Calculated properties

formula	symmetry	system	lab value	theory	remark	maximum zone-center phonon frequency (no LO-TO splitting) [cm^-1]
magnesite (MgCO3)	R-3c	+1.6% biaxial strain in the (10-10) plane	unstrained MgCO3 (R-3c): highest zone-centre phonon 1446 cm⁻¹ (single crystal, Raman)	GGA-PBEsol	without LO-TO splitting	1440